Within PET-OMAD-S (machine-learned potential), Hf4ZnGeC2 in P-6m2 is found to have an enthalpy of formation of -0.75 eV atom⁻¹.
MnCoNi3 in Cm, No. 8 was studied in MEAM (force field), where its mean atomic volume equals 11.2 Å^3/atom.
SrAlInSnO6 in R3, No. 146 was studied in r2SCAN, where its lowest ω_opt(Γ) (< 0 if imaginary) equals 132.3 cm^-1, its mean electronic dielectric constant ε∞ equals 3.870, its orientationally averaged refractive index in the long-wavelength limit equals 1.967 and its optical anisotropy Δn (ne − no) equals -0.014.
When NbAu2 (P6/mmm) at ambient pressure is measured, the volume is 16.89 Å³/atom (diffraction). Within HSE06, NbAu2 in P6/mmm, No. 191 (at 12 GPa) is found to have a mean atomic volume of 16.2 Å^3/atom.
Within PBEsol, YGaCO in R-3m, No. 166 is found to have a calculated density of 5.765 g/cm³, an average nearest-neighbor distance ⟨dNN⟩ of 2.089 Å, a lattice constant a of 3.459 Å, a unit-cell parameter c of 31.14 Å and a first-shell ⟨d⟩ at the Ga site of 1.930 Å.
Within PET-OMat-S (machine-learned potential), Cu2Al3 in P-3m1 is found to have a mean atomic volume of 14.9 Å^3/atom.
In experiments on Ba3Sn2S7 (P21/c), the volume is 28.70 Å³/atom (diffraction). Within r2SCAN, Ba3Sn2S7 in I4/mmm, No. 139 is found to have a mean atomic volume of 26.9 Å^3/atom.
Within PBEsol+D3, H in Pa-3 (at 3 GPa) is found to have a lowest ω_opt(Γ) (< 0 if imaginary) of 130.2 cm^-1.
La3Y2LuSb3As3 in Cm, No. 8 was studied in MACE-MPA-0 (machine-learned potential), where its lowest ω_opt(Γ) (< 0 if imaginary) equals 70.04 cm^-1.
Within TASK, CaMgSe2 in C2/m, No. 12 is found to have an average electron effective mass of 0.61 m_0.
Pt8Cu2ZnHg in I4/mmm, No. 139 was studied in r2SCAN, where its theoretical band-gap energy equals 0.00 eV.
CaHgF4 in P4/mmm, No. 123 was studied in PBEsol, where its average lattice thermal conductivity at room temperature equals 2.603 W/mK, its basal-plane (⊥ c) lattice thermal conductivity at room temperature equals 2.731 W/mK, its lattice contribution to the c-axis thermal conductivity at room temperature equals 2.349 W/mK and its average lattice thermal conductivity of the isotopically pure crystal at room temperature equals 2.606 W/mK.
Within r2SCAN+SOC, Zn2HgPI3 in Pm, No. 6 is found to have an enthalpy of formation of -0.57 eV atom⁻¹.
V3S2 in I4/mmm, No. 139 was studied in LDA, where its theoretical band-gap energy equals 0.00 eV.
Measurements on MnAlGe (P4/nmm) at ambient pressure find a volume of 15.15 Å³/atom (diffraction). Cu2Sb-type MnAlGe in P4/nmm (at 5 GPa) was studied in r2SCAN+rVV10, where its mean atomic volume equals 14.1 Å^3/atom.
SrO2 in I4/mmm, No. 139 was studied in r2SCAN, where its max. Γ phonon freq. (computed cell) equals 928.9 cm^-1.